{"compound": "C6H16Cu2N2O12", "space_group": "P-1", "system": "at 1.5 GPa", "method": "HSE06+D3(BJ)", "lowest optical phonon at the zone centre (negative if imaginary) [cm⁻¹]": 53.61}
{"compound": "magnesium metagermanate ilmenite", "system": "uniaxial [0001] strain of -0.5%", "method": "DD-r2SCANH", "theoretical band gap [eV]": 7.6, "expt.": "unstrained MgGeO3 (Pbca): optical gap 5.68 eV (polycrystal, 295 K, diffuse reflectance)"}
{"compound": "ScCuS2 (scandium copper sulfide)", "space_group": "R-3m", "method": "DFT-r2SCAN", "hole mass (harmonic mean over directions) [m_e]": 0.497}
{"compound": "LaNa2BiS4 (lanthanum sodium bismuth sulfide)", "space_group": "P-1", "system": "uniaxial [001] strain of -3%", "method": "MACE-MPA-0 (machine-learned potential)", "energy relative to the unstrained cell [meV/atom]": 3.667, "uniaxial stress, positive in tension [GPa]": -1.640}
{"compound": "Mg2Cd3ZnS6 (magnesium cadmium zinc sulfide)", "space_group": "P2/m", "method": "DFT (LDA)", "remark": "doubtful: the gap is so narrow that the bands may be crossed or inverted", "theoretical smallest direct gap [eV]": 0.763}
{"compound": "Pd4NiCuSn2 intermetallic", "space_group": "Pmmm", "method": "DFT (LDA)", "theoretical band gap [eV]": 0.0}
{"compound": "Pb3CdS4 (lead cadmium sulfide)", "space_group": "P4/mmm", "method": "PET-MAD-S 1.6 (machine-learned potential)", "lowest optical phonon at the zone centre (negative if imaginary) [cm⁻¹]": -59.40}
{"compound": "BaMn2Si2", "space_group": "I4/mmm", "method": "DFT-r2SCAN", "remark": "doubtful: it relaxed to a cell whose proportions differ from the given one's by over 8%", "bulk modulus [GPa]": 62}